hexagonal La2O3 (P-3m1), neutral lithium interstitial, biaxial ε∥ = +1% on (0001), 30 atoms/cell by hybrid DFT (HSE06) (remark: doubtful) -> computed widest gap near the Fermi level 4.008 eV, net spin moment of the cell 1 μB; vs expt.: undoped La2O3 (P-3m1): band gap = 5.4 eV (single crystal, optical absorption edge)
triclinic Al3InGa2N6 (P1), neutral vacancy on the gallium sublattice (site 2 of 2), 36-atom simulation cell by HSEsol -> computed widest gap near the Fermi level 1.355 eV, computed gap between filled and empty levels 0.365 eV, net spin moment of the cell 3 μB, largest spin moment on one atom 0.520 μB
orthorhombic HfSn2GeO8 (Immm), neutral vacancy on the oxygen sublattice (next to 1 Ge and 2 Sn), 24-atom simulation cell by DFT-PBEsol -> computed widest gap near the Fermi level 0.752 eV, computed gap between filled and empty levels 0.752 eV
tetragonal AlPS4 (P-42c) by r2SCANh -> computed widest gap near the Fermi level 3.468 eV, computed gap between filled and empty levels 3.468 eV
tetragonal NaZnAs (P4/nmm), biaxially strained by +2.25% in the (001) plane by WC -> computed widest gap near the Fermi level 0.265 eV, computed gap between filled and empty levels 0.265 eV
N-phase NaNbO3, phosphorus dopant on an oxygen site, on 1 of 18 sublattice sites by DFT-PBE (remark: doubtful: the moment doesn't fit the electron count, so bands are partly filled on this k-mesh) -> computed widest gap near the Fermi level 0.438 eV, computed gap between filled and empty levels 0.000 eV; vs expt.: undoped NaNbO3 (perovskite, Pbcm): band gap = 3.3 eV
β-Ge3N4 (P63/m) by mBJ -> computed widest gap near the Fermi level 3.127 eV, computed gap between filled and empty levels 3.127 eV
tetragonal Ba2ZrSnO6 (P4/mmm) by HSE06@PBE -> computed widest gap near the Fermi level 3.585 eV, computed gap between filled and empty levels 3.585 eV; vs expt.: BaZr0.5Sn0.5O3 (alloy, Pm-3m): band gap = 4.2 eV (UV-vis diffuse reflectance at room temperature)
rock-salt AgCl by LDA (VWN) -> computed widest gap near the Fermi level 0.623 eV, computed gap between filled and empty levels 0.623 eV; vs expt.: band gap = 3.3 eV (face-centred cubic)
monoclinic ordered CdS0.6Se0.4 (Cm), tellurium dopant on a selenium site (site 1 of 2), on 1 of 6 sublattice sites by DFT (r2SCAN) -> computed widest gap near the Fermi level 0.932 eV, computed gap between filled and empty levels 0.932 eV
α-CdSO4, phosphorus dopant on an oxygen site (site 3 of 3), on 1 of 16 sublattice sites by hybrid DFT (HSE06) -> computed widest gap near the Fermi level 2.600 eV, computed gap between filled and empty levels 2.600 eV, net spin moment of the cell 1 μB, largest spin moment on one atom 0.343 μB
monoclinic Na2HPO4 (P21), fluorine dopant on an oxygen site (site 4 of 4), on 1 of 16 sublattice sites by DFT (r2SCAN) -> computed widest gap near the Fermi level 5.065 eV, computed gap between filled and empty levels 0.000 eV
monoclinic Cd5HgS6 (Pm), indium dopant on a cadmium site (site 1 of 5), on 1 of 10 sublattice sites by DFT-PBEsol -> computed widest gap near the Fermi level 0.531 eV, computed gap between filled and empty levels 0.000 eV
MgGaAlO4 (Imma), neutral Al-on-Mg antisite, 28-atom cell by PBE+D3(BJ) -> computed widest gap near the Fermi level 3.739 eV, computed gap between filled and empty levels 0.000 eV
orthorhombic ZrSnO4 (Cmmm), antimony dopant on a tin site, on 1 of 4 sublattice sites by DFT (r2SCAN) -> computed widest gap near the Fermi level 2.212 eV, computed gap between filled and empty levels 0.000 eV
orthorhombic ordered Cd0.5Zn0.5Se0.5S0.5 (I212121), bromine dopant on a sulfur site, on 1 of 8 sublattice sites by PBE+D3(BJ) -> computed widest gap near the Fermi level 0.898 eV, computed gap between filled and empty levels 0.000 eV; vs expt.: Cd0.5Zn0.5Se0.5S0.5 (wurtzite, P63mc): band gap = 2.45 eV (film, 300 K, optical transmission)